Calculated properties

Ti8OsCu2Te (titanium osmium copper telluride) (space group P2/c) by HSE06+D3 => volume 15.1 Å³/atom
Zr4Sb2O11 (space group Cc), NSP calculation by r2SCAN meta-GGA => volume 12.9 Å³/atom
MgZr2O5 (magnesium zirconium oxide) (space group Pnma) by r2SCAN+rVV10 => volume 11.6 Å³/atom
YRuVO6 (yttrium ruthenium vanadium oxide) (space group C2) by r2SCAN meta-GGA => volume 11.8 Å³/atom
C16H2O6N16Se18S2 (space group P-1) by HSE06+D3 => volume 17.4 Å³/atom
MgTa2Mn (space group P4/nmm) by r2SCAN meta-GGA => volume 17.2 Å³/atom
rock salt aluminum nitride by DFT (PBEsol) => volume 8.3 Å³/atom; vs experimental value: AlN (P63mc): volume 10.43 Å³/atom (diffraction)
CoSnF4 (cobalt tin fluoride) (space group P2/c) by r2SCAN+U+rVV10 => volume 14.0 Å³/atom
Mg2HfAs (magnesium hafnium arsenide) (space group P-3m1) by r2SCAN+rVV10 => volume 23.0 Å³/atom
ScHf(CN2)2N (space group P1) by r2SCAN+rVV10 => volume 13.1 Å³/atom
ZrMnSn (space group P4/nmm) by r2SCAN meta-GGA => volume 20.4 Å³/atom
YSbF8 (space group P2_1), NSP calculation by r2SCAN+rVV10 => volume 16.4 Å³/atom